Benchmark for chalcopyrite CuGaTe2 (I-42d)

Lattice constant a
- calculated, DFT-HSE06: 6.063 Å
- calculated, DFT-PBE: 6.094 Å
- calculated, PBE0: 6.059 Å
- calculated, HSE06+D3: 5.957 Å
- calculated, r²SCAN+rVV10: 6.002 Å
- calculated, optB86b-vdW: 6.05 Å
- calculated, SCAN: 5.999 Å
- calculated, r²SCAN+D3: 5.995 Å
- calculated, DFT (LDA): 5.92 Å
- calculated, rVV10: 6.132 Å
- calculated, DFT-r2SCAN: 6.032 Å
- calculated, DFT-PBEsol: 5.988 Å
- calculated, LAK: 6.157 Å
- calculated, PBE+D3: 6.005 Å
- lab: 6.013 Å (chalcopyrite)

Transverse speed of sound
- calculated, r²SCAN+rVV10, from the elastic constants: 2.17 km/s
- calculated, DFT-PBEsol: 2.102 km/s
- calculated, WC: 2.093 km/s
- calculated, r²SCAN, from the elastic constants: 2.19 km/s
- calculated, r²SCAN+rVV10: 2.17 km/s
- calculated, PET-MAD-S 1.6 (machine-learned potential): 2.029 km/s
- calculated, DFT-r2SCAN: 2.179 km/s
- calculated, PET-OMAD-S (machine-learned potential): 1.935 km/s
- lab: 2.115 km/s (polycrystal, ultrasonic pulse-echo)
- lab: 2.072 km/s
- lab: 2.12 km/s (by ultrasonic pulses)

Longitudinal speed of sound
- calculated, PET-MAD-S 1.6 (machine-learned potential): 3.774 km/s
- calculated, WC: 3.917 km/s
- calculated, r²SCAN+rVV10, from the elastic constants: 3.99 km/s
- calculated, r²SCAN, from the elastic constants: 3.95 km/s
- calculated, DFT-PBEsol: 3.902 km/s
- calculated, PET-OMAD-S (machine-learned potential): 3.724 km/s
- calculated, DFT-r2SCAN: 3.943 km/s
- calculated, r²SCAN+rVV10: 3.99 km/s
- lab: 3.817 km/s
- lab: 3.985 km/s (polycrystal, ultrasonic pulse-echo)

Melting point
- calculated, DFT-PBEsol: 843.6 K
- lab: 872 °C, or 1145 K
- lab: 1150 K (chalcopyrite)
- lab: 870 °C, or 1143 K (chalcopyrite)